DFT results

Compound  Space group  Functional  Result  measured
AgMnO2  Cmcm  DFT (PBEsol)  formation energy per atom -1.1 eV atom⁻¹  -
LiAg₂Al  Fm3̄m, #225  DFT (PBEsol)  lattice parameter a 6.250 Å; density 6.792 g/cm³; average nearest-neighbor distance 2.706 Å  a = 6.316 Å (diffraction)
K₂S₃  Cmc2₁, #36  DFT (PBEsol)  longest K–X distance (X = first-shell neighbor) 3.576 Å  -
GaB₅N₅P  P3m1, #156  rev-vdW-DF2  volume per atom 9 A^3/atom  -